DFT results

* B1 Mg3 N3 in P6_3/mmc, hexagonal, compare: mixture: RPBE volume calculated with the RPBE functional 13.04 Å3/atom, ΔEf (RPBE) -0.743 eV/atom; vs measured: volume 12.46 Å³/atom (diffraction)
* Lu7Nb8VC16 in P-1, compare: mixture: RPBE volume calculated with the RPBE functional 12.50 Å3/atom, ΔEf (RPBE) -0.445 eV/atom
* C1 N3 Zr4 in R-3m, rhombohedral, compare: mixture: RPBE volume calculated with the RPBE functional 12.57 Å3/atom, ΔEf (RPBE) -1.389 eV/atom
* MgTa2O6 in P42/mnm, compare: structure: RPBE volume calculated with the RPBE functional 11.98 Å3/atom, ΔEf (RPBE) -2.697 eV/atom; vs measured: volume 11.38 Å³/atom (diffraction)
* InGe2Bi in I-42d, compare: elements: RPBE volume calculated with the RPBE functional 33.34 Å3/atom, ΔEf (RPBE) 0.143 eV/atom
* In6WO12 in R-3, compare: mixture: RPBE volume calculated with the RPBE functional 13.13 Å3/atom, ΔEf (RPBE) -1.497 eV/atom; vs measured: volume 12.19 Å³/atom (diffraction)
* C4 Hf1 Zr5 in C2/m, monoclinic, compare: mixture: RPBE volume calculated with the RPBE functional 15.80 Å3/atom, ΔEf (RPBE) -0.696 eV/atom
* Pd5Sn2 in Ibam, compare: mixture: RPBE volume calculated with the RPBE functional 17.70 Å3/atom, ΔEf (RPBE) -0.474 eV/atom
* B3 N1 Ti3 in Cmcm, orthorhombic, compare: mixture: RPBE volume calculated with the RPBE functional 9.67 Å3/atom, ΔEf (RPBE) -1.127 eV/atom
* Rh4 Sb3 Sn1 Ti4 in P-43m, cubic, compare: mixture: RPBE volume calculated with the RPBE functional 19.79 Å3/atom, ΔEf (RPBE) -0.737 eV/atom
* Zr3GeO8 in I-42m, compare: mixture: RPBE volume calculated with the RPBE functional 11.50 Å3/atom, ΔEf (RPBE) -2.767 eV/atom; vs measured: volume 10.91 Å³/atom (diffraction)
* Ba2Co(PO4)2 in P21/c, compare: mixture: RPBE volume calculated with the RPBE functional 15.79 Å3/atom, ΔEf (RPBE) -2.299 eV/atom, maximum atomic moment m_max at the RPBE level 2.50 Bohr magnetons; vs measured: volume 14.55 Å³/atom (diffraction)
* Cu2 Hg1 S2 Se2 Sn1 in C2, monoclinic, compare: mixture: RPBE volume calculated with the RPBE functional 24.69 Å3/atom, ΔEf (RPBE) -0.211 eV/atom
* HfNb5C4 in C2/m, compare: mixture: RPBE volume calculated with the RPBE functional 13.62 Å3/atom, ΔEf (RPBE) -0.536 eV/atom
* ReOs in P-6m2, compare: elements: RPBE volume calculated with the RPBE functional 14.73 Å3/atom, ΔEf (RPBE) -0.083 eV/atom
* Pd15 Se32 V1 in P-1, triclinic, compare: elements: RPBE volume calculated with the RPBE functional 22.47 Å3/atom, ΔEf (RPBE) -0.200 eV/atom, maximum atomic moment m_max at the RPBE level 2.18 Bohr magnetons
* C1 Ge7 O32 Sr16 in P1, triclinic, compare: mixture: RPBE volume calculated with the RPBE functional 15.74 Å3/atom, ΔEf (RPBE) -2.304 eV/atom
* Ge1 N1 Zr3 in Cmcm, orthorhombic, compare: mixture: RPBE volume calculated with the RPBE functional 17.29 Å3/atom, ΔEf (RPBE) -1.095 eV/atom
* Cu2 In1 O4 in I4_1/a, tetragonal, compare: mixture: RPBE volume calculated with the RPBE functional 11.12 Å3/atom, ΔEf (RPBE) -0.714 eV/atom, maximum atomic moment m_max at the RPBE level 0.36 Bohr magnetons
* HfMnSb2 in P-3m1, compare: elements: RPBE volume calculated with the RPBE functional 23.68 Å3/atom, ΔEf (RPBE) -0.262 eV/atom, maximum atomic moment m_max at the RPBE level 3.70 Bohr magnetons
* N5 Nb4 in I4/m, tetragonal, compare: elements: RPBE volume calculated with the RPBE functional 11.49 Å3/atom, ΔEf (RPBE) -0.875 eV/atom; vs measured: volume 11.28 Å³/atom (diffraction)
* Ga1 La1 Zn1 in P6_3/mmc, hexagonal, compare: structure: RPBE volume calculated with the RPBE functional 24.42 Å3/atom, ΔEf (RPBE) -0.534 eV/atom
* Y5SnTe5 in C2/m, compare: mixture: RPBE volume calculated with the RPBE functional 33.14 Å3/atom, ΔEf (RPBE) -1.304 eV/atom
* BaIn2Sb4 in Pnma, compare: mixture: RPBE volume calculated with the RPBE functional 35.48 Å3/atom, ΔEf (RPBE) -0.373 eV/atom
* Co1 Ge2 in Cmce, orthorhombic, compare: mixture: RPBE volume calculated with the RPBE functional 14.99 Å3/atom, ΔEf (RPBE) -0.098 eV/atom
* N1 Sc2 Zn1 in Cmcm, orthorhombic, compare: mixture: RPBE volume calculated with the RPBE functional 15.75 Å3/atom, ΔEf (RPBE) -1.008 eV/atom
* Ag1 Cu7 in Fm-3m, cubic, compare: elements: RPBE volume calculated with the RPBE functional 13.22 Å3/atom, ΔEf (RPBE) 0.057 eV/atom
* Co3 Fe2 Mn1 in P4/mmm, tetragonal, compare: elements: RPBE volume calculated with the RPBE functional 12.02 Å3/atom, ΔEf (RPBE) -0.097 eV/atom, maximum atomic moment m_max at the RPBE level 3.18 Bohr magnetons
* Hg2 Mg3 Se5 in I-4m2, tetragonal, compare: mixture: RPBE volume calculated with the RPBE functional 29.44 Å3/atom, ΔEf (RPBE) -0.748 eV/atom
* La1 Pd1 Sb2 in P4/nmm, tetragonal, compare: mixture: RPBE volume calculated with the RPBE functional 26.80 Å3/atom, ΔEf (RPBE) -0.869 eV/atom
* O4 Y2 in C2/m, monoclinic, compare: mixture: RPBE volume calculated with the RPBE functional 13.50 Å3/atom, ΔEf (RPBE) -2.781 eV/atom; vs measured: O4 Y2 (P21/c): volume 17.16 Å³/atom (diffraction)
* AuCu3-type NdPt3, compare: structure: RPBE (remark: 4f levels left out) volume calculated with the RPBE functional 18.97 Å3/atom, ΔEf (RPBE) -0.820 eV/atom; vs measured: volume 16.72 Å³/atom (diffraction)